Within DFT-PBEsol, Pb3Ti2SiO9 (P4/mmm) (at 10 GPa) is found to have a volume per atom of 11.0 Å3/atom.

Within MACE-MPA-0+D3(BJ) (machine-learned potential), In3Ga5TeSe7 (Cm) is found to have a volume per atom of 27.4 Å3/atom.

Within PET-OMat-S (machine-learned potential), B4 C4 Sc1 Sr1 (P4/m, no. 83) (-2% uniaxial strain along [110]) is found to have a volume per atom of 10.4 Å3/atom.

Within PET-OMAD-S (machine-learned potential), C40 TaSi2 (P6422) is found to have a volume per atom of 14.3 Å3/atom. In the lab, it shows a volume of 14.47 Å³/atom (diffraction).

Within PBE+U, Co1 Mn1 O6 Y2 (P2$_{1}$/c, no. 14) is found to have a volume per atom of 11.2 Å3/atom.

alpha-Al was studied in r2SCAN+D3(BJ), where its volume per atom equals 15.6 Å3/atom. Experimentally, it has a volume of 16.41 Å³/atom (diffraction).

Within DFT-PBEsol, Ge2 Ni3 Pt1 Si2 (Pm, no. 6) (+4.5% biaxial strain in the (001) plane) is found to have a volume per atom of 13.8 Å3/atom.

Ca6 Mg1 Tl1 (R$\bar{3}$m, no. 166) (-3% biaxial strain in the (0001) plane) was studied in DFT-r2SCAN, where its volume per atom equals 32.8 Å3/atom.

Within MACE-MPA-0 (machine-learned potential), Fe1 P1 Ru1 (Amm2, no. 38) is found to have a volume per atom of 12.5 Å3/atom.

Within DFT-PBE, Al8 Co4 Ni1 Pt2 Ti1 (Imm2, no. 44) (+1% biaxial strain in the (001) plane) is found to have a volume per atom of 13.3 Å3/atom.

Within DFT-PBE, Ga1 Ni3 Ta2 (P6$_{3}$/mmc, no. 194) is found to have a volume per atom of 13.5 Å3/atom.

V3ReS8 (Pmm2) was studied in PBE+D3(BJ), where its volume per atom equals 16.5 Å3/atom.

Hf1 N5 Ti2 Zr2 (Immm, no. 71) (+1% biaxial strain in the (001) plane) was studied in PET-OMat-S (machine-learned potential), where its volume per atom equals 11.3 Å3/atom.

Se1 Te1 W1 (P$\bar{6}$m2, no. 187) was studied in rev-vdW-DF2, where its volume per atom equals 22.9 Å3/atom.

Within PBE+D3(BJ), Cu3 P1 Sb1 (Pmm2, no. 25) is found to have a volume per atom of 16.4 Å3/atom.

Co3Ag (Pmmm) (+3% biaxial strain in the (001) plane) was studied in PET-OMat-S (machine-learned potential), where its volume per atom equals 13.1 Å3/atom.